DFT results

The (010) face of CsRbSiBrI5 (Imm2, #44) (thickness t = 4.0 Å) was studied in DFT-LDA, where its ionization potential equals 5.66 eV.
Within DFT-LDA, the (100) face of ZrTa2Ga9 (C2/m, #12) (thickness t = 6.9 Å) is found to have a D(E) averaged from about 0.2 eV below to about 0.2 eV above EF of 0.625 states/eV per atom.
Within GGA-PBEsol, Sr2HfSiO6 (Fm-3m, #225) is found to have a volume per atom of 11.5 Å3/atom.
SnGeO4 (P21/c) was studied in GGA-PBEsol, where its bulk modulus B equals 231 GPa.
NiCu2Zn (P4/mmm, #123) was studied in r²SCAN, where its D(E) averaged from about 0.4 eV below to about 0.4 eV above EF equals 0.290 states/eV per atom.
Within GGA-PBEsol, the (001) face of Nb2CN (Pmmn, #59) (thickness t = 18.8 Å) is found to have a surface energy σ of 2.18 J/m2.
Within GGA-PBEsol, BaSrTiSnO6 (Pmmm, #47) is found to have an electron band mass of 0.40 m₀.
ordered Hf0.5Zr0.5Cl4 (P2, #3) was studied in r2SCAN+D3(BJ), where its enthalpy of mixing ΔH_mix from the P2/c end members HfCl4 and ZrCl4 equals -0.112 meV per atom.
Cd incorporated on the In sublattice in In2GaAl2Sb5 (Cm, #8) (on 1 of 6 sublattice sites) was studied in DFT-LDA (remark: doubtful: it includes the strain energy of another functional's geometry), where its ΔE_sub equals 0.47 eV.
The (010) face of TiGeO4 (Cmmm, #65) (thickness t = 12.9 Å) was studied in GGA-PBEsol, where its surface energy σ equals 0.92 J/m2.
Within GGA-PBEsol, cubic perovskite strontium titanate is found to have a volume per atom of 11.8 Å3/atom. Measurements on it find a volume of 11.91 Å³/atom (diffraction).
Within GGA-PBEsol, the (110) surface of WNi (P4/mmm) (5.6 Å film) is found to have a D(E) averaged from about 0.2 eV below to about 0.2 eV above EF of 1.174 states/eV per atom.